Computed values

Sr3SiO5 (P4/ncc) | PBEsol ΔSCF, scaled to measurement | estimated energy of the first Ce³⁺ 4f–5d absorption band: 2.97 eV
Dy9Pr6H4O15F11 (Cm) | r2SCAN meta-GGA (remark: 4f moments left out) | net magnetization: 0.0 μB/atom
monazite-type NdAsO4 | HSE06 hybrid DFT (remark: 4f levels left out) | calculated energy band gap: 6.2 eV
Ru5W2GeB2 (P4/mbm) | r2SCAN meta-GGA | net magnetization: 0.0 μB/atom
Fe3CuAl4 intermetallic (P4/mmm) | r2SCAN meta-GGA | largest atom-resolved magnetic moment: 2.32 μ_B | spontaneous magnetization: 0.00 T | unsigned degree of spin polarisation at EF: 0.00 %
AlNb4N5 (aluminum niobium nitride) (P63/mmc), (10-10) slab | r2SCAN meta-GGA | vacuum work function: 4.4 eV
FeCoGe2 (iron cobalt germanide) (P21), (102) slab | r2SCAN meta-GGA | E_surf: 1.2 J m⁻²
SrSn2Bi (R-3m) | r2SCAN+rVV10 | ρ: 6.65 g/cc | decomposition energy (negative if stable): 41 meV/atom | energy of cohesion: 3.30 eV atom⁻¹ | electronic density of states at the Fermi level N(EF): 0.07 per eV per atom
Sr5Nb2O10 (strontium niobium oxide) (P21) | HSE06 hybrid DFT | calculated energy band gap: 4.4 eV
ZrFe2Si2 (I4/mmm), (116) surface | r2SCAN meta-GGA | E_surf: 2.0 J m⁻²
BiSn5Se6 (bismuth tin selenide) (C2/m) | rev-vdW-DF2 | net magnetization: 0.0 μB/atom
KCa8Cu7F32 (potassium calcium copper fluoride) (Cmmm) | r2SCAN+U | volume per atom: 13 Å³/atom